DFT results

DFT (r2SCAN) predicts that Fe5GaGe2 (iron gallium germanide) (#139) has a largest atomic magnetic moment of 2.80 μB, a volume magnetization μ_0M of 1.52 T, a magnitude of the spin polarisation P at the Fermi energy of 40 % and an E(lowest non-FM order) − E(FM) of 64 meV per magnetic atom.
DFT (r2SCAN) predicts that Ho6TaO12 (holmium tantalum oxide) (#148) (remark: 4f moments left out) has a largest atomic magnetic moment of 0.40 μB.
hybrid DFT (HSE06) predicts that GdNO4 (#113) has a largest atomic magnetic moment of 6.87 μB, a volume magnetization μ_0M of 0.00 T and an E(lowest non-FM order) − E(FM) of -3 meV per magnetic atom.
DFT (r2SCAN) gives LuZrSb (lutetium zirconium antimonide) (#139) (remark: the magnetic order is undecided) a largest atomic magnetic moment of 0.03 μB, a volume magnetization μ_0M of 0.02 T, a magnitude of the spin polarisation P at the Fermi energy of 11 % and an E(lowest non-FM order) − E(FM) of 0.0 meV per magnetic atom.
DFT (PBEsol) predicts that CCr2Si2Th (#123) (remark: the magnetic order is undecided) has a largest atomic magnetic moment of 0.24 μB, a volume magnetization μ_0M of 0.00 T, a magnitude of the spin polarisation P at the Fermi energy of 0.00 % and an E(lowest non-FM order) − E(FM) of -2 meV per magnetic atom.
DFT (r2SCAN) gives Ca2AgCoN2 (calcium silver cobalt nitride) (#47) a largest atomic magnetic moment of 1.37 μB, a volume magnetization μ_0M of 0.00 T and an E(lowest non-FM order) − E(FM) of -354 meV per magnetic atom.
r²SCAN+U predicts that Bi2MgMnO6 (bismuth magnesium manganese oxide) (#14) has a largest atomic magnetic moment of 2.60 μB, a volume magnetization μ_0M of 0.00 T and an E(lowest non-FM order) − E(FM) of -4 meV per magnetic atom.
r²SCAN+U gives CuMg4O2(AsO4)2 (P-1) a largest atomic magnetic moment of 0.70 μB, a volume magnetization μ_0M of 0.00 T and an E(lowest non-FM order) − E(FM) of -2 meV per magnetic atom.
DFT (r2SCAN) gives Ta2VC3 (tantalum vanadium carbide) (#164) a largest atomic magnetic moment of 0.69 μB, a volume magnetization μ_0M of 0.00 T, a magnitude of the spin polarisation P at the Fermi energy of 0.00 % and an E(lowest non-FM order) − E(FM) of -26 meV per magnetic atom.
r²SCAN+U gives Sr5Mn5O13 (P4/m) a largest atomic magnetic moment of 3.20 μB, a volume magnetization μ_0M of 0.00 T and an E(lowest non-FM order) − E(FM) of -24 meV per magnetic atom.
r²SCAN+U predicts that Cu5Cr2O10 (copper chromium oxide) (#2) has a largest atomic magnetic moment of 0.67 μB, a volume magnetization μ_0M of 0.00 T and an E(lowest non-FM order) − E(FM) of -74 meV per magnetic atom.
DFT (r2SCAN) gives La2CdO2 (lanthanum cadmium oxide) (#139) (remark: the magnetic order is undecided) a largest atomic magnetic moment of 0.06 μB, a volume magnetization μ_0M of 0.02 T and a magnitude of the spin polarisation P at the Fermi energy of 40 %.
r²SCAN+U+rVV10 gives Mg2VI6 (magnesium vanadium iodide) (#12) (remark: the magnetic order is undecided) a largest atomic magnetic moment of 2.70 μB, a volume magnetization μ_0M of 0.11 T and an E(lowest non-FM order) − E(FM) of 0.0 meV per magnetic atom.
DFT (r2SCAN) predicts that CrLaOTe2 (#62) has a largest atomic magnetic moment of 2.63 μB, a volume magnetization μ_0M of 0.00 T and an E(lowest non-FM order) − E(FM) of -7 meV per magnetic atom.
DFT (r2SCAN) gives CaFe4Al8 intermetallic (#139) a largest atomic magnetic moment of 2.13 μB, a volume magnetization μ_0M of 0.48 T, a magnitude of the spin polarisation P at the Fermi energy of 35 % and an E(lowest non-FM order) − E(FM) of 26 meV per magnetic atom. As measured, it has an ordered moment of 0.714 μB (for Fe, 4 K, neutron powder diffraction).
r²SCAN+rVV10 gives CuGaLaO5Sr (#9) a largest atomic magnetic moment of 0.51 μB and a volume magnetization μ_0M of 0.00 T.